Simulation summary

| compound | space group | case | theory | remark | mean atomic volume [Å3/atom] | experimental value |
|---|---|---|---|---|---|---|
| Ca₆In₂O | No. 225 | - | HSE03 | - | 27.9 | - |
| Ba3PtPd8 | R-3m | - | DFT-PBEsol | - | 19.6 | - |
| Ta₄Ga₃Al | No. 25 | - | MACE-MPA-0 (machine-learned potential) | - | 16.3 | - |
| TaNbC₂ | No. 10 | P2/m order | DFT-r2SCAN | - | 11.2 | - |
| W | Im-3m | - | DFT (LDA) | - | 15.4 | volume = 15.85 Å³/atom (diffraction) |
| LiCuGa₂Se₂S₂ | No. 5 | - | DFT-PBEsol | doubtful: two programs disagree under PBEsol | 20.7 | - |
| B3P2As | P3m1 | - | rSCAN | - | 12.3 | - |
| LaCoSb₂ | No. 129 | - | MACE-MPA-0 (machine-learned potential) | - | 24.7 | - |
| FeCo₃Ni₃ | No. 176 | -2.4% biaxial strain in the (0001) plane | MACE-MPA-0 (machine-learned potential) | - | 10.7 | - |
| Sc₂CuS | No. 63 | - | DFT-PBEsol | - | 17.3 | - |
| Ca2HfTiO6 | I4/m | at 6 GPa | DFT-HSE06 | - | 11.6 | - |
| C7H16F3NO3S | P-1 | at 0.5 GPa | HSE06+D3 | - | 9.0 | C7H16F3NO3S (P-1) at ambient pressure: volume = 10.01 Å³/atom (173 K, diffraction) |
| YbB₁₂ (ytterbium dodecaboride) | No. 225 | - | DFT-r2SCAN | - | 8.0 | volume = 7.98 Å³/atom (88 K, diffraction) |
| CaZrN₂ | No. 166 | P2/m order with 50% unlike pairs | DFT-r2SCAN | - | 13.3 | - |
| Sr₂Pd₄ZnPb₃ | No. 115 | - | HSE12s | - | 24.0 | - |
| Cd₅Zn₂Te₇ | No. 160 | - | DFT-r2SCAN | - | 33.3 | - |